First-principles data

| Crystal | Symmetry | System | Theory | Remark | Result | experimental value |
|---|---|---|---|---|---|---|
| SnPtS4 | P2/m, monoclinic | neutral S-on-Pt antisite, biaxially strained by -2.25% in the (001) plane ({10-10} in parent hexagonal indices), supercell of 24 atoms | GGA-PBEsol | - | calculated widest gap near the Fermi level 0.688 eV; calculated gap between filled and empty levels 0.688 eV | - |
| GaAl3N4 | Pmc21 | Zn substituting for Al (site 1 of 3), 1 in 12 | GGA-PBE | doubtful: the moment doesn't fit the electron count, so bands are partly filled on this k-mesh | calculated widest gap near the Fermi level 2.962 eV; calculated gap between filled and empty levels 0.000 eV | Al0.75Ga0.25N (alloy, wurtzite, P63mc): band gap = 5.25 eV (film, 300 K, deep-UV photoluminescence) |
| phenacite-type Ge3N4 | - | C-for-N substitution (site 2 of 2), x_C = 12.5% | PBE0 | doubtful | calculated widest gap near the Fermi level 0.900 eV; net spin moment of the cell 0.200 μB; largest spin moment on one atom 0.100 μB | - |
| Mg3Zn5O8 | Pm | - | GGA-PBE | - | calculated widest gap near the Fermi level 1.528 eV; calculated gap between filled and empty levels 1.528 eV | - |
| GeSiO4 | I-4, tetragonal | In-for-Si substitution, 1/5 substitution | GGA-PBE | - | calculated widest gap near the Fermi level 3.683 eV; calculated gap between filled and empty levels 0.031 eV | - |
| Zr2IrAuSn2 | R3m, rhombohedral | Fe-for-Ir substitution, 1/4 substitution | HSEsol | - | calculated widest gap near the Fermi level 0.476 eV; calculated gap between filled and empty levels 0.000 eV; net spin moment of the cell 1 μB; largest spin moment on one atom 2.070 μB | - |
| ZrRuO4 | Cmmm | - | HSEsol | - | calculated widest gap near the Fermi level 1.725 eV; calculated gap between filled and empty levels 1.725 eV; largest spin moment on one atom 1.214 μB | - |
| SnGeSiN4 | Pm | neutral Sn vacancy (site 1 of 2), 28-atom cell | GGA-PBE | - | calculated widest gap near the Fermi level 0.763 eV; calculated gap between filled and empty levels 0.000 eV | - |
| Mg2CdZn3S6 | P3m1, trigonal | neutral Mg-on-Zn antisite (site 1 of 3), supercell size: 36 atoms | PBE+D3 | - | calculated widest gap near the Fermi level 2.182 eV; calculated gap between filled and empty levels 2.182 eV | - |
| GaSe | - | two-dimensional structure | HSE | - | calculated widest gap near the Fermi level 2.681 eV; calculated gap between filled and empty levels 2.681 eV | - |
| ZrSnS4 | P3m1 | Sb substituting for S (site 3 of 4), 6.25% Sb | PBE+D3(BJ) | - | calculated widest gap near the Fermi level 0.322 eV; calculated gap between filled and empty levels 0.000 eV | - |
| CaCH2O3Cl | C2/m, monoclinic | neutral Ca vacancy, supercell size: 32 atoms | WC | - | calculated widest gap near the Fermi level 3.607 eV; calculated gap between filled and empty levels 3.607 eV | - |
| Mo4S5Se3 | P3m1 | As substituting for S (site 3 of 5), 20% As | DFT-LDA | doubtful | calculated widest gap near the Fermi level 0.279 eV | - |
| CuAu-ordered InGaP2 | - | Si-for-Ga substitution, x_Si = 25% | GGA-PBE | - | calculated widest gap near the Fermi level 0.670 eV; calculated gap between filled and empty levels 0.000 eV | undoped Ga0.5In0.5P (alloy, F-43m): band gap = 1.85 eV (direct) |
| rhombohedral AlF3 | - | - | HSE06@PBE | - | calculated widest gap near the Fermi level 10.21 eV; calculated gap between filled and empty levels 10.21 eV | band gap = 11.0 eV (approximate value) |
| MgCdSSe | P3m1 | neutral Se-on-S antisite, 36-atom cell | HSE | - | calculated widest gap near the Fermi level 2.494 eV; calculated gap between filled and empty levels 2.494 eV | - |
| Pb3Ti2SnO9 | Pm, monoclinic | neutral Pb vacancy (site 3 of 3), supercell size: 30 atoms | GGA-PBEsol | - | calculated widest gap near the Fermi level 1.395 eV; calculated gap between filled and empty levels 0.543 eV | - |
| BeCdHgSe3 | P3m1, trigonal | Au-for-Hg substitution, 1/4 substitution | r2SCAN+D3(BJ) | doubtful: the moment doesn't fit the electron count, so bands are partly filled on this k-mesh | calculated widest gap near the Fermi level 0.438 eV; calculated gap between filled and empty levels 0.000 eV | - |
| GeSi13 | R3m, rhombohedral | - | GGA-PBE | - | calculated widest gap near the Fermi level 0.562 eV; calculated gap between filled and empty levels 0.562 eV | - |
| W3MoSe8 | P-6m2 | As substituting for Se (site 1 of 4), 1 in 24 | r2SCAN+rVV10 | - | calculated widest gap near the Fermi level 0.549 eV; calculated gap between filled and empty levels 0.000 eV | - |
| Cd3HgTe4 | R3m, rhombohedral | Cl-for-Te substitution (site 4 of 4), 1/16 substitution | r2SCAN+rVV10 | - | calculated widest gap near the Fermi level 0.433 eV; calculated gap between filled and empty levels 0.000 eV | Cd0.75Hg0.25Te (alloy, F-43m): optical gap = 1.15 eV (film, electrodeposited as x = 0.72, annealed at 300 C with Hg loss, optical absorption) |
| 8H-SiC | - | - | RPBE | - | calculated widest gap near the Fermi level 1.826 eV; calculated gap between filled and empty levels 1.826 eV | band gap = 2.8 eV (8-layer polytype, optical) |
| Ge5Si3 | P3m1 | Ga substituting for Ge (site 4 of 5), 1 in 45 | GGA-PBEsol | - | calculated widest gap near the Fermi level 0.223 eV; calculated gap between filled and empty levels 0.000 eV | - |
| BaZrO3 | I4/mcm, tetragonal | neutral Ba vacancy, supercell size: 30 atoms | HSE | doubtful: the moment doesn't fit the electron count, so bands are partly filled on this k-mesh | calculated widest gap near the Fermi level 4.072 eV; calculated gap between filled and empty levels 0.000 eV; net spin moment of the cell 1.498 μB; largest spin moment on one atom 0.153 μB | undoped BaZrO3 (perovskite, Pm-3m): band gap = 5.0 eV (powder, optical spectroscopy) |
| MgZnO2 | C2/m | - | DFT-LDA | - | calculated widest gap near the Fermi level 2.323 eV; calculated gap between filled and empty levels 2.323 eV | MgZnO2 (alloy, P63mc): band gap = 4.5 eV (film) |
| KRbAl2Ge2O8 | P3, trigonal | - | HSE | - | calculated widest gap near the Fermi level 5.552 eV; calculated gap between filled and empty levels 5.552 eV | - |
| theta-Al2O3 | C2/m, monoclinic | Cl-for-O substitution (site 2 of 3), 1/18 substitution | PBE+D3(BJ) | - | calculated widest gap near the Fermi level 4.005 eV; calculated gap between filled and empty levels 0.000 eV | undoped Al2O3 (θ, C2/m): band gap = 7.4 eV |
| InGa2Al5N8 | P-42m, tetragonal | Hg-for-Al substitution (site 2 of 2), 1/10 substitution | r²SCAN | - | calculated widest gap near the Fermi level 1.944 eV; calculated gap between filled and empty levels 0.000 eV | - |
| Mg8S4Se3Te | P3m1, trigonal | - | r²SCAN | - | calculated widest gap near the Fermi level 1.917 eV; calculated gap between filled and empty levels 1.917 eV | - |
| LuGaO3 | C2/m, monoclinic | - | GGA-PBEsol | - | calculated widest gap near the Fermi level 2.781 eV; calculated gap between filled and empty levels 2.781 eV | - |
| Ga2AlN3 | I-4m2 | - | GGA-PBEsol | - | calculated widest gap near the Fermi level 2.289 eV; calculated gap between filled and empty levels 2.289 eV | Ga2AlN3 (alloy, P63mc): band gap = 4.09 eV (film, photoluminescence peak) |
| Mo2S3Se | - | P substituting for S (site 2 of 3) in a sheet, 16.7% P | GFN1-xTB (tight binding) | - | calculated widest gap near the Fermi level 1.055 eV; calculated gap between filled and empty levels 0.000 eV | - |